Experiment gives Cr2GeC (P63/mmc) a bulk modulus of 182 GPa (MAX phase). Within r²SCAN0, chromium germanium carbide MAX phase is found to have a bulk elastic modulus of 172 GPa.
Measurements on Ca(OH)2 (P-3m1) find a bulk modulus of 39.6 GPa (trigonal portlandite (brucite group), single crystal, Brillouin spectroscopy). Within r²SCANh, portlandite (hydrated lime) is found to have a bulk elastic modulus of 37 GPa.
Measurements on LaGaO3 (Pnma) find a bulk modulus of 172 GPa (isothermal equation of state from diffraction to 2.2 GPa). Within vdW-DF2, orthorhombic lanthanum gallium oxide [Pnma, orthorhombic] is found to have a bulk elastic modulus of 134 GPa.
Within AM05, half-Heusler titanium cobalt antimonide [F-43m, cubic] is found to have a bulk elastic modulus of 157 GPa.
Experimentally, MnCO3 (R-3c) has a bulk modulus of 114 GPa (rhodochrosite). calcite-type manganous carbonate was studied in r²SCAN+D3 (remark: D3 may have made this false), where its bulk elastic modulus equals 114 GPa.
Experiment gives ZnCr2S4 (Fd-3m) a bulk modulus of 96 GPa (300 K, synchrotron powder XRD in a diamond anvil cell with helium). Within rev-vdW-DF2, spinel ZnCr2S4 [Fd-3m] is found to have a bulk elastic modulus of 91 GPa.
When Ti5Si3 (P63/mcm) is measured, the bulk modulus is 140 GPa (single crystal, Hill average of elastic constants measured by resonance). Within HSE06+D3, Ti5Si3 [P63/mcm] is found to have a bulk elastic modulus of 175 GPa.
When CsPbBr3 (Pnma) is measured, the bulk modulus is 15.5 GPa. orthorhombic caesium lead bromide was studied in r²SCANh, where its bulk elastic modulus equals 19 GPa.
Experiment gives In (I4/mmm) a bulk modulus of 42 GPa. Within revPBE, In [I4/mmm] is found to have a bulk elastic modulus of 32 GPa.
In experiments on CaSnO3 (Pnma), the bulk modulus is 167.2 GPa (powder, ultrasonic interferometry). Within HSE06+D3, perovskite calcium metastannate is found to have a bulk elastic modulus of 177 GPa.
When BaFeSi4O10 (P4/ncc) is measured, the bulk modulus is 62 GPa (gillespite I (tetragonal), single crystal, isothermal, static compression). gillespite (BaFeSi4O10) was studied in PBEsol, where its bulk elastic modulus equals 88 GPa.
In the lab, Ni2Si (Pnma) shows a bulk modulus of 147 GPa (Pbnm, third-order Birch-Murnaghan fit to 75 GPa, X-ray diffraction). dinickel silicide (Ni2Si) [Pnma, orthorhombic] was studied in r²SCAN, where its bulk elastic modulus equals 215 GPa.